{"formula": "cubic PtZrSi", "sg": "F-43m, cubic", "experiment": "PtZrSi (Pnma): volume 16.17 Å³/atom (295 K, diffraction)", "xc": "SevenNet-0 (machine-learned potential)", "volume [Å³ per atom]": 19}